Calculated properties

When Cu9In2Ge [P4/mmm] (-1% biaxial strain in the (110) plane) is calculated with DFT (LDA), the computed energy band gap is 0.00 eV.

We ran r²SCAN0 on Ga4AlBAs6 [P3m1] (+2% biaxial strain in the (11-20) plane, other dimensions held) and found that its computed energy band gap is 1.38 eV.

We ran B3PW91 on C2H5Cl [P21/c] (at 2 GPa) and found that its computed energy band gap is 7.43 eV.

When Ba2AuS2Br [R-3m] is calculated with DFT-r2SCAN, the computed energy band gap is 2.77 eV.

When ordered W0.5Mo0.5Se2 [Pm] is calculated with rev-vdW-DF2, the computed energy band gap is 0.88 eV. Experiment gives W0.5Mo0.5Se2 (monolayer, P63/mmc) an optical gap of 1.57 eV (monolayer, 300 K, photoluminescence).

We ran r²SCAN50 on Ba2SnSe2S2 [P21/m] and found that its computed energy band gap is 5.29 eV.

When ordered Ta0.5Nb0.5Co2 [P63mc] is calculated with HSE12s, the computed energy band gap is 0.00 eV.

We ran DFT-HSE06 on FeBi2F8 [C2/m] (+1.5% biaxial strain in the (001) plane, other dimensions held) and found that its computed energy band gap is 3.24 eV.

We ran DD-PBE0 on C7H5As [Pc] and found that its computed energy band gap is 4.45 eV.

When MgCd3S2TeSe [Pm] (on the lattice of MgZn3S2TeSe) is calculated with HSEsol, the computed energy band gap is 1.76 eV.

We ran BEEF-vdW on Mg4MnSe4Te [I-4] and found that its computed energy band gap is 1.98 eV.

When SbB2NAs2 [Imm2] (at 3 GPa) is calculated with DFT-r2SCAN, the computed energy band gap is 0.00 eV.

We ran DFT-PBEsol on BaCaRu2O6 [Pmn21] (at 2.5 GPa) and found that its computed energy band gap is 0.00 eV.

We ran DFT-HSE06 on Mn3CoFe6Ni6 [I4mm] (+3% uniaxial strain along [001]) and found that its computed energy band gap is 0.00 eV.

When beta-molybdenum disilicide (+1.6% biaxial strain in the (10-10) plane, other dimensions held) is calculated with DFT-HSE06, the computed energy band gap is 0.57 eV.

We ran DFT-HSE06 on ScHfSn [P4/nmm] and found that its computed energy band gap is 0.00 eV.